Simulation summary

| Compound | Symmetry | System | Method | Remark | Result | experimental value |
|---|---|---|---|---|---|---|
| TiV2NbO8 | Cmmm | -1.5% biaxial strain in the (001) plane | GGA-PBEsol | - | density of states within about 0.4 eV of the Fermi energy 0.459 states/eV per atom; spin polarization around the Fermi energy 87.62 %; highest spin moment of any atom 1.297 μ_B; strain energy 6.175 meV per atom; mean biaxial stress (tension positive) -6.126 GPa | - |
| Cl9CsW3 | P-3, No. 147 | +1.6% biaxial strain in the (0001) plane | optB88-vdW | doubtful: the average over energy may be far from the value at the Fermi level itself, and can even change the other way | density of states within about 0.4 eV of the Fermi energy 0.393 states/eV per atom | - |
| ZrV2H4 | I41/a | - | GGA-PBEsol | - | density of states within about 0.4 eV of the Fermi energy 0.516 states/eV per atom | - |
| O8Ti2VW | Pmmm, No. 47 | -0.5% uniaxial strain along [100] | GGA-PBE | - | density of states within about 0.4 eV of the Fermi energy 0.485 states/eV per atom; spin polarization around the Fermi energy 53.28 %; highest spin moment of any atom 1.266 μ_B; strain energy 0.296 meV per atom; σ (uniaxial, tension positive) -1.417 GPa | - |
| C7Ta5W2 | R-3m, No. 166 | at 2.5 GPa | GGA-PBE | - | density of states within about 0.4 eV of the Fermi energy 0.364 states/eV per atom | - |
| CoLa2Ni7Zn2 | P-6m2, No. 187 | +3% biaxial strain in the (0001) plane, other dimensions held | r²SCAN | - | density of states within about 0.4 eV of the Fermi energy 0.811 states/eV per atom; spin polarization around the Fermi energy -42.63 %; highest spin moment of any atom 1.663 μ_B | - |
| TaSiC2 | P3m1 | at 6 GPa | GGA-PBEsol | - | density of states within about 0.4 eV of the Fermi energy 0.303 states/eV per atom | - |
| Ni3PtSi4 | Cmc21, No. 36 | +1.6% uniaxial strain along [010] | GGA-PBE | - | density of states within about 0.4 eV of the Fermi energy 0.315 states/eV per atom; strain energy 1.769 meV per atom; σ (uniaxial, tension positive) 2.749 GPa | - |
| Co2CuS4 | Fd-3m, No. 227 | - | r²SCAN | - | density of states within about 0.4 eV of the Fermi energy 0.430 states/eV per atom | - |
| Hf3Nb3C2N4 | Cm | - | GGA-PBEsol | - | density of states within about 0.4 eV of the Fermi energy 0.330 states/eV per atom; total energy minus that of the C2/m configuration in which 50% of pairs are unlike -2.355 meV per atom | - |
| HfO8Ti2V | Cmm2, No. 35 | -0.5% biaxial strain in the (100) plane | optB86b-vdW | doubtful: the average over energy may be far from the value at the Fermi level itself, and can even change the other way | density of states within about 0.4 eV of the Fermi energy 0.281 states/eV per atom | - |
| As4Cd4Co4LaY | Pm, No. 6 | on the lattice of LaYCo4Au4As4 | r²SCAN | - | density of states within about 0.4 eV of the Fermi energy 0.562 states/eV per atom | - |
| InLiO | P-42m, No. 111 | - | AM05 | - | density of states within about 0.4 eV of the Fermi energy 0.304 states/eV per atom | - |
| Hf5GaSn3 | P63/mcm | -1.5% uniaxial strain along [1-100], other dimensions held | GGA-PBEsol | - | density of states within about 0.4 eV of the Fermi energy 0.545 states/eV per atom; strain energy 3.553 meV per atom; σ (uniaxial, tension positive) -3.806 GPa | - |
| Al4Ni15Ti | P4/mmm, No. 123 | +1.5% biaxial strain in the (110) plane | LAK | doubtful | density of states within about 0.4 eV of the Fermi energy 0.796 states/eV per atom | - |
| MgMn6Sn6 | P6/mmm, No. 191 | spins ferromagnetic | GGA-PBE | - | density of states within about 0.4 eV of the Fermi energy 0.607 states/eV per atom; spin polarization around the Fermi energy -29.31 %; highest spin moment of any atom 2.452 μ_B | MgMn6Sn6 (P6/mmm): ordered moment 2.32 μB (powder, for Mn, 2 K, neutron diffraction) |
| MoTe4W | P21/m, No. 11 | - | rVV10 | - | density of states within about 0.4 eV of the Fermi energy 0.328 states/eV per atom | - |
| Ru6Ta5Ti | P2/m, No. 10 | at 3 GPa | GGA-PBEsol | - | density of states within about 0.4 eV of the Fermi energy 0.596 states/eV per atom | - |
| VNbO4 | Pmmm | +1.5% biaxial strain in the (001) plane, other dimensions held | GGA-PBE | - | density of states within about 0.4 eV of the Fermi energy 0.534 states/eV per atom; spin polarization around the Fermi energy 70.05 %; highest spin moment of any atom 1.607 μ_B; strain energy 7.409 meV per atom; mean biaxial stress (tension positive) 7.262 GPa | - |
| PtTi2 | Immm, No. 71 | - | RPBE | - | density of states within about 0.4 eV of the Fermi energy 1.482 states/eV per atom | - |
| Tl4AgInH8 | Cmmm | - | WC | - | density of states within about 0.4 eV of the Fermi energy 0.191 states/eV per atom | - |
| inverse spinel Fe3O4 | - | - | GGA-PBEsol | not the ground state | density of states within about 0.4 eV of the Fermi energy 1.064 states/eV per atom; spin polarization around the Fermi energy -25.75 %; highest spin moment of any atom 3.655 μ_B | ordered moment 3.82 μB (single crystal, for Fe, 298 K, A (tetrahedral) site, 1.2% Ti, room temperature uncertain) |
| MoRe2Te8W | Pm, No. 6 | - | r²SCAN+rVV10 | - | density of states within about 0.4 eV of the Fermi energy 0.361 states/eV per atom | - |
| In3Te4 | Fd-3m, No. 227 | - | GGA-PBEsol | - | density of states within about 0.4 eV of the Fermi energy 0.322 states/eV per atom; arithmetic mean of the Voigt and Reuss shear moduli 6.20 GPa; VRH Young's modulus 17.73 GPa; elastic stiffness constant C11 44.18 GPa; elastic stiffness constant C12 40.79 GPa; elastic stiffness constant C44 13.60 GPa | - |